Computed values

1. Ta3Mo2 (No. 139): PBEsol volume 16.6 A^3/atom
2. SiTeS (No. 24): PET-MAD-S 1.6 (machine-learned potential) volume 28.3 A^3/atom
3. Cs2CoS2F (No. 164): r2SCAN+rVV10 volume 21.7 A^3/atom
4. Mg2NbPd3 (No. 123): vdW-DF volume 16.8 A^3/atom
5. ZrAg2In (No. 10): PBEsol volume 19.6 A^3/atom
6. Pb2Hg2Se3Te (R3m): PBEsol volume 34.6 A^3/atom
7. MgGeN2 (magnesium germanium nitride) (No. 156): PET-MAD-S 1.6 (machine-learned potential) volume 12.0 A^3/atom
8. ordered Mg0.75Zn0.25S0.25Te0.75 (No. 160): PBEsol volume 29.0 A^3/atom
9. Ti4Pt3NiGe4 (R3m): PBEsol volume 16.6 A^3/atom
10. MnCoNiIn (F-43m): HSE06 volume 14.3 A^3/atom
11. CsKLi2Se2 (P4mm): LDA volume 25.1 A^3/atom
12. wurtzite gallium mononitride, (10-10) in-plane biaxial strain of +1%: TM volume 11.6 A^3/atom; vs measured: unstrained GaN (P63mc): volume = 11.52 Å³/atom (diffraction)
13. BeSe (beryllium selenide) (No. 136): PET-OMAD-S (machine-learned potential) volume 17.7 A^3/atom
14. In2BP3 (No. 119), (001) in-plane biaxial strain of -2.4%: AM05 volume 19.6 A^3/atom
15. La2Zn3Ge (Pmm2): HSE06 volume 23.8 A^3/atom
16. BaMgAsBr (P4/nmm): TM volume 28.5 A^3/atom
17. Pb2CdO2ICl (No. 8): rVV10 volume 24.5 A^3/atom
18. TlPN2 (No. 227): r²SCAN volume 13.1 A^3/atom
19. Cu2VTeS3 (No. 8), (001) in-plane biaxial strain of +1.5%: rVV10 volume 23.0 A^3/atom
20. Nb2C (Pnnm): r²SCAN volume 14.0 A^3/atom
21. rhombohedral tungsten(IV) sulfide: r2SCAN+D3(BJ) volume 18.0 A^3/atom; vs measured: volume = 17.74 Å³/atom (diffraction)
22. NbCo (No. 123): MACE-MPA-0 (machine-learned potential) volume 14.3 A^3/atom
23. BaPtZn3 (No. 107): r2SCAN+SOC volume 21.3 A^3/atom
24. HfSeS4 (No. 2): optB88-vdW volume 22.1 A^3/atom